{"compound": "Co2FeSi", "space_group": "Pm-3m", "method": "PET-OMat-S (machine-learned potential)", "formation energy [eV/atom]": -0.32, "measured": "Co2FeSi (Fm-3m): formation enthalpy = -154 kJ/mol (powder, 298 K, high-temperature direct synthesis calorimetry)"}
{"compound": "Ba3Ta4O12", "space_group": "Im-3m", "method": "DFT-LDA", "remark": "doubtful: it includes the strain energy of another functional's geometry", "formation energy [eV/atom]": -3.55}
{"compound": "RuCu", "space_group": "P-6m2", "method": "r2SCAN+rVV10", "remark": "doubtful: it includes the strain energy of another functional's geometry", "formation energy [eV/atom]": 0.34}
{"compound": "Bi2S3O12", "space_group": "C2/c", "method": "PBEsol+D3", "remark": "doubtful: it includes the strain energy of another functional's geometry", "formation energy [eV/atom]": -1.52, "measured": "Bi2S3O12 (phase not stated): formation enthalpy = -2544.3 kJ/mol (298 K)"}
{"compound": "As5P", "space_group": "Aem2", "system": "2D form, number of layers: 1", "method": "rev-vdW-DF2", "formation energy [eV/atom]": 0.18}
{"compound": "Sr2Pb2Sb2O", "space_group": "I4mm", "method": "DFT (r2SCAN)", "formation energy [eV/atom]": -1.11}
{"compound": "MgLaNO", "space_group": "Pca21", "method": "AM05", "remark": "doubtful: it includes the strain energy of another functional's geometry", "formation energy [eV/atom]": -2.02}
{"compound": "Ti2NiPtAl10", "space_group": "I4/mmm", "method": "DFT (PBEsol)", "formation energy [eV/atom]": -0.47}
{"compound": "Cs2Cd2Br5Cl", "space_group": "I4/mmm", "method": "PET-OMAD-S (machine-learned potential)", "formation energy [eV/atom]": -1.39}
{"compound": "Sr4Mg5La", "space_group": "P4/mmm", "method": "hybrid DFT (HSE06)", "remark": "doubtful: it includes the strain energy of another functional's geometry", "formation energy [eV/atom]": -0.06}
{"compound": "Ba4TeSe3S4", "space_group": "Cm", "method": "SCAN+rVV10", "remark": "doubtful: it includes the strain energy of another functional's geometry", "formation energy [eV/atom]": -1.61}
{"compound": "SrPdP", "space_group": "P213", "method": "DFT (r2SCAN)", "formation energy [eV/atom]": -1.11}
{"compound": "CdGa5Al5O16", "space_group": "Cm", "method": "hybrid DFT (HSE06)", "remark": "doubtful: it includes the strain energy of another functional's geometry", "formation energy [eV/atom]": -2.41}
{"compound": "LaLu3Al4O12", "space_group": "Im-3m", "method": "r2SCAN+rVV10", "remark": "doubtful: it includes the strain energy of another functional's geometry", "formation energy [eV/atom]": -3.59}
{"compound": "AgBr3", "space_group": "R-3m", "method": "DFT (r2SCAN)", "formation energy [eV/atom]": -0.36}
{"compound": "Li3Ce2C4O12F", "space_group": "P63/mmc", "method": "DFT (PBEsol)", "formation energy [eV/atom]": -2.18}
{"compound": "L12 Pt3In", "space_group": "Pm-3m", "method": "TM", "remark": "doubtful: it includes the strain energy of another functional's geometry", "formation energy [eV/atom]": -0.41}
{"compound": "LaPdGeP", "space_group": "P4/nmm", "method": "PET-OMat-S (machine-learned potential)", "formation energy [eV/atom]": -1.00}
{"compound": "Zr2TaSi2", "space_group": "P4/mbm", "method": "DFT (PBEsol)", "formation energy [eV/atom]": -0.90}
{"compound": "IrRh5Al8", "space_group": "P2/m", "method": "PET-MAD-S 1.6 (machine-learned potential)", "formation energy [eV/atom]": -0.96}
{"compound": "YIr2GaSi", "space_group": "P4/nmm", "method": "DFT (PBEsol)", "formation energy [eV/atom]": -0.96}
{"compound": "CuPtSb", "space_group": "Cmce", "method": "DFT (r2SCAN)", "formation energy [eV/atom]": -0.24}
{"compound": "Ba3SrZn3F14", "space_group": "P31m", "method": "DFT (r2SCAN)", "formation energy [eV/atom]": -3.54}
{"compound": "MgHN", "space_group": "Ama2", "method": "hybrid DFT (HSE06)", "formation energy [eV/atom]": -0.64}